First-principles data

## In3AlN4 (space group Pm, #6)
GFN1-xTB (tight binding) results
K0: 80 GPa

## Sn2GeSiO8 (space group I-4, #82)
MACE-MPA-0 (machine-learned potential) results
K0: 191 GPa

## EuSnN2 (space group P3m1, #156)
PET-OMat-S (machine-learned potential) results
K0: 83 GPa

## FeSi-type RuGe
PBE results
K0: 173 GPa

## SnSe (space group Fm-3m), on the lattice of PbSe
PBE results
K0: 34 GPa
measured: unstrained SnSe (alpha-SnSe, GeS type, orthorhombic Pnma): bulk modulus 31.1 GPa (synchrotron powder XRD in DAC)

## AuCu3-type ScGa3
PBEsol results
K0: 84 GPa

## TiAl (space group P4/mmm), on the lattice of MnAl
LDA results
K0: 265 GPa
measured: unstrained TiAl (γ, P4/mmm): bulk modulus 111 GPa

## hcp metallic silver (space group P6_3/mmc, #194)
PBE results
K0: 91 GPa
measured: Ag (fcc, Fm-3m): bulk modulus 103.6 GPa (298 K)

## GaAlBP3 (space group P3m1)
PET-MAD-S 1.6 (machine-learned potential) results
K0: 97 GPa

## lead monoselenide (space group Fm-3m, #225), 4 GPa
PBE results
K0: 64 GPa
measured: PbSe (cubic, Fm-3m) at ambient pressure: bulk modulus 54 GPa (from single-crystal elastic constants)

## Mn2Ir3Pt3B2 (space group P4mm, #99)
MACE-MPA-0 (machine-learned potential) results
K0: 220 GPa

## Zr3Si2O10 (space group C2/m)
MACE-MPA-0 (machine-learned potential) results
K0: 77 GPa